Simulation summary

crystal	symmetry	case	experiment	method	remark	result
YFe3	R-3m	-	net moment 1.22 μB/atom (at a low temperature)	PBEsol	-	net magnetization 1.21 Bohr magnetons per atom
zirconium palladium silicide ZrPdSi	Pnma, orthorhombic	-	-	LDA	-	V/N 15.8 Å3/atom
strontium lead sulfide Sr₄PbS₅	I4/mmm, tetragonal	-	-	TASK	-	harmonic average of the effective mass of holes over crystal directions 0.297 m_e
CdAgNaSeS	P3m1, trigonal	-1.5% uniaxial strain along [1-100]	-	M06	-	computed minimum direct energy gap 1.510 eV
NbTa₂W₅ intermetallic	Pm, monoclinic	-	-	r²SCAN	-	avg. NN distance at the Nb site (8 neighbors) 2.784 Å
ordered Ge₁.₅Si₁.₅N₄	R3, rhombohedral	+3% uniaxial strain along [0001]	-	HSE06	-	V/N 10.5 Å3/atom
C₆Br₆	P2₁/c, monoclinic	-	-	r2SCAN+D3(BJ)	-	V/N 21.0 Å3/atom
VCo7	P-6m2	-	-	r²SCAN	doubtful; without LO-TO splitting	maximum zone-center phonon frequency (no LO-TO splitting) 292 cm-1
Rb2FeF5	P4/mmm	-1.5% uniaxial strain along [001]	-	r²SCAN	-	net magnetization 0.00 Bohr magnetons per atom
Ag3PO4	P-43m	-	Ag3PO4 (cubic H2_1, P-43n): refractive index 1.975 (at 589 nm)	PBEsol	-	optical reflectance for 589 nm light 13.37 %; index of refraction n for 589 nm light 2.088; extinction coefficient κ (λ = 589 nm) 0.324; index of refraction n for 193 nm light 2.088; extinction coefficient κ (λ = 193 nm) 0.808
ordered Co₂AlSi₁.₅Ge₀.₅	Cm, monoclinic	-	-	r²SCAN	-	N(E) within ~0.2 eV of EF 0.293 states/eV per atom
S (elemental sulfur)	Pnnm, orthorhombic	at 4.5 GPa	-	r2SCAN+D3(BJ)	-	CBM effective mass 0.47 m_e
ordered Mg₀.₅Hg₀.₅Te	Pmn2₁, orthorhombic	-0.75% uniaxial strain along [010]	-	TPSSh	-	computed minimum direct energy gap 1.300 eV
Ga7P5Sb2	R3m	-	-	SevenNet-0 (machine-learned potential)	-	B0 61 GPa
Cs4KCuO2Se	P4/mmm	-	-	WC	doubtful: it includes the strain energy of another functional's geometry	enthalpy of formation -1.06 eV/atom
cesium magnesium lead phosphide Cs₂MgPbP₂	P4̄m2, tetragonal	-	-	PBEsol	-	enthalpy of formation -0.34 eV/atom